crystal; symmetry; system; functional; remark; result; observed
Cd3S4Se2Sn3; P3m1; -; PBEsol; -; "G_Hill 28.72 GPa; Hill-averaged Young's modulus 75.62 GPa; c11 103.2 GPa; c12 48.48 GPa; c13 53.70 GPa; c33 99.10 GPa"; -
AsBaBiO6Sr; R3; -; M11-L; -; calculated E_g 2.46 eV; -
Ag4NiZn3; P4/mmm; -; PBEsol; -; density of states within about 0.2 eV of the Fermi energy 0.402 states/eV per atom; -
trigonal barium disilicide; -; under uniaxial strain of -0.8% in the [11-20] direction; r²SCAN+SOC; -; V/N 25.5 Å^3/atom; unstrained BaSi2 (P-3m1): volume 25.20 Å³/atom (diffraction)
N3Ti2Zr2; C2/m; lattice fixed to that of Ti2V2N3; r2SCAN; -; electron-phonon resistivity at 300 K 21.7 μΩ cm; -
AsGa4N2P; P3m1; -; r²SCAN-L; -; formation energy per atom -0.23 eV/atom; -
15R-silicon carbide; -; (11-20) plane strained biaxially by +1.6%, remaining dimensions unchanged; MACE-MPA-0 (machine-learned potential); -; "strain energy per atom 9.157 meV/atom; mean in-plane normal stress in the tension-positive convention 8.420 GPa"; -
YTi3; Cmcm; on the lattice of ScTi3; LDA; -; density of states within about 0.2 eV of the Fermi energy 0.983 states/eV per atom; -
Lu4Cu4O4SSe3; P4mm; -; DD-RSH-CAM+SOC; -; calculated minimum vertical band gap 2.893 eV; -
F6MnSn; Fm-3m; -; HSE06; not the ground state; magnetic moment per atom 0.62 μB per atom; -
copper selenite (CuSeO3); P-1; -; LDA+U; not the ground state; V/N 12.5 Å^3/atom; CuSeO3 (P21/c): volume 13.36 Å³/atom (diffraction)
SrCa3S4; R-3m; -; r2SCAN; -; "lowest optical phonon frequency at Γ (imaginary shown as negative) 87.13 cm⁻¹; average ε_∞ 4.514; static refractive index n(0) averaged over directions 2.125; birefringence (n_e − n_o) 0.001"; -
LaSiZn3; I4mm; lattice fixed to that of LaZn3Al; r²SCAN+rVV10; -; density of states within about 0.2 eV of the Fermi energy 0.316 states/eV per atom; -
Fe3Ge; Pm-3m; uniaxial [111] strain of -3%, laterally clamped; PBEsol; doubtful; strain energy per atom 12.76 meV/atom; -
AlPt2; Fm-3m; -; EAM (force field); -; V/N 16.2 Å^3/atom; -
cubic Pt3Zr; -; -; r2SCAN; -; "unit cell dimension a 4.024 angstrom; crystal density 17.24 g cm⁻³; average nearest-neighbor distance 2.846 angstrom; average distance from Zr to its 12 nearest neighbors 2.846 angstrom"; a = 3.99 Å
As2Ba3Cd3H3Sb; R3; -; r²SCAN+SOC; -; effective mass of electrons 0.17 mₑ; -
LaRh2Li4; I4/mmm; -; PBEsol; -; formation energy per atom -0.03 eV/atom; -
Se3SnTe2Zn4; Cm; -; PET-OMAD-S (machine-learned potential); -; bulk modulus K 43 GPa; -
CaClLiSe; R3m; -; PBEsol; -; "lowest optical phonon frequency at Γ (imaginary shown as negative) 47.15 cm⁻¹; average ε_∞ 3.249; static refractive index n(0) averaged over directions 1.803; birefringence (n_e − n_o) -0.090"; -
ordered HgBr1.5I0.5; Cm; at a pressure of 2 GPa; BEEF-vdW; -; V/N 33.4 Å^3/atom; -
Ir4Ru; R-3m; -; r²SCAN+rVV10; -; V/N 13.9 Å^3/atom; -
ordered Cd0.2Zn0.8Se0.8Te0.2; R3m; (11-20) plane strained biaxially by +1.6%, remaining dimensions unchanged; r2SCAN; -; "average nearest-neighbor distance 2.525 angstrom; minimum first-shell distance around Te 2.665 angstrom; first-shell Te bond distance (max.) 2.760 angstrom"; -
ordered Mg0.25Cd0.75Se; P-43m; -; LDA; doubtful; "average ε_∞ 6.981; static refractive index n(0) averaged over directions 2.642"; -
La2N; P4/mmm; -; SevenNet-0 (machine-learned potential); -; "G_Hill 25.18 GPa; Hill-averaged Young's modulus 66.09 GPa; c11 84.94 GPa; c12 27.32 GPa; c13 48.94 GPa; c33 135.1 GPa"; -
RuTe2Ti6; P-62m; -; PET-OMat-S (machine-learned potential); -; lowest optical phonon frequency at Γ (imaginary shown as negative) 81.34 cm⁻¹; -
ordered Hg0.25Cd0.75S0.25Te0.75; Amm2; -; r²SCAN+rVV10; -; V/N 32.1 Å^3/atom; -
Ga3Nb; I4/mmm; under uniaxial strain of -0.8% in the [001] direction; HSE06; -; calculated E_g 0.00 eV; -
CSiSnTa; R3m; -; MS2; -; "density of states within about 0.2 eV of the Fermi energy 0.728 states/eV per atom; Fermi velocity averaged over the Fermi surface 3.310 10⁵ m/s"; -
Al4AsS3; I4/mmm; under uniaxial strain of +1.2% in the [001] direction; r2SCAN; -; lowest optical phonon frequency at Γ (imaginary shown as negative) -38.18 cm⁻¹; -
CaCuAs; P63/mmc; -; PET-OMAD-S (machine-learned potential); -; "c44 36.91 GPa; isotropic Poisson ratio (VRH) 0.224; longitudinal wave velocity of the polycrystalline aggregate 4.983 km/s; transverse sound velocity v_t of the polycrystalline aggregate 2.972 km/s; elastic Debye temperature θ_D 364.9 K"; -
silica (SiO2); P21/c; (001) plane strained biaxially by -2.4%, remaining dimensions unchanged; r2SCAN; -; calculated E_g 6.47 eV; unstrained SiO2 (phase not stated): band gap 8.8 eV